According to PBEsol, CdPb3Te4 in Pmm2 has a softest optical mode frequency at q = 0 (negative if unstable) of 22.47 1/cm.

At the r2SCAN level, GaPS2TeSe in P1 shows an εs of 9.

At the r2SCAN+rVV10 level, Ta3W2Ru in P4/mmm, No. 123 shows an atomic volume of 16 Å³/atom.

At the MN12-L level, NaBeSb in P-6m2, No. 187 (remark: doubtful: the gap is so narrow that the bands may be inverted) shows a hole effective mass (harmonic mean over directions) of 0.457 m_e.

According to rev-vdW-DF2, SiSn in I213, No. 199 has an atomic volume of 24 Å³/atom.

According to PBEsol, MgCuZn2 in I-4m2, No. 119 has a softest optical mode frequency at q = 0 (negative if unstable) of 114.0 1/cm.

At the PBEsol level, w-boron arsenide ((10-10) in-plane biaxial strain of +1%) shows a calculated Eg of 0.9 eV. In the lab, unstrained BAs (zincblende, F-43m) shows a band gap of 1.83 eV (single crystal, UV-Vis transmission).

At the r2SCAN level, Sr4Te3 in R-3m, No. 166 (-1% axial strain in the [11-20] direction) shows an atomic volume of 41 Å³/atom.

According to PBEsol, In2MnZnF6 in Fm-3m, No. 225 has an E_f of -2.0 eV/atom.

At the r2SCAN level, Ca3SeC3 in Cmmm, No. 65 (+1.5% axial strain in the [010] direction) shows an atomic volume of 21 Å³/atom.

According to HSE06, WAl2 in Cmcm, No. 63 (P = 1.5 GPa) has a calculated Eg of 0.0 eV.

At the PBEsol level, MgCu2Ga in P4/mmm shows an E_f of -0.1 eV/atom.

At the r2SCAN level, alpha-MgH2 in P42/mnm shows an atomic volume of 10 Å³/atom. In experiments on it, the volume is 10.27 Å³/atom (diffraction).

At the LDA level, MoAl in Fd-3m shows an atomic volume of 14 Å³/atom.

According to r2SCAN, Pb2HfTiSe6 in P-1, No. 2 has an average distance from Ti to its 6 nearest neighbors of 2.592 Å.

At the PBEsol level, Cd6MgS7 in R3m shows a θD from the mean sound velocity of 229.5 K.

According to SevenNet-l3i5 (machine-learned potential), ThTl2F6 in P-62m, No. 189 has an elastic constant C44 of 8.64 GPa, a νH of 0.393, a longitudinal sound speed in the polycrystalline material of 2.726 km/s, a transverse acoustic velocity vT in polycrystalline form of 1.147 km/s and a θD from the mean sound velocity of 146.6 K.

According to MEAM (force field), V2Ni in Fmmm, No. 69 (remark: doubtful: it relaxed to a cell whose proportions differ from the given one's by over 8%) has a softest optical mode frequency at q = 0 (negative if unstable) of 115.3 1/cm.

According to HSE06, K4Cu4SeS3 in Imm2, No. 44 ((010) in-plane biaxial strain of -2.4%) has a calculated Eg of 1.4 eV.

At the PET-OMat-S (machine-learned potential) level, LaPd2Sn in R-3m shows an atomic volume of 23 Å³/atom.

At the OFR2 level, Ir2Cu2Pd in C2/m, No. 12 shows a DOS near EF (about ±0.4 eV) of 0.787 states/eV per atom and a formation energy referenced to the R-3m phases of Ir2Pd3 and Ir2Cu3 of -39.31 meV atom⁻¹.

According to PET-OMAD-S+D3(BJ) (machine-learned potential), wurtzite ZnO in P63mc (-1% uniaxial strain along [1-100]) has an atomic volume of 12 Å³/atom. Experiment gives unstrained ZnO (P63mc) a volume of 11.80 Å³/atom (diffraction).

At the HSE06+D3 level, AgHS in Aem2, No. 39 ((100) in-plane biaxial strain of -0.75%) (remark: without LO-TO splitting) shows a highest optical phonon frequency at Γ of 2561 1/cm.

According to LDA, 1T-tantalum disulfide (+3.6% axial strain in the [11-20] direction) has a softest optical mode frequency at q = 0 (negative if unstable) of 225.2 1/cm.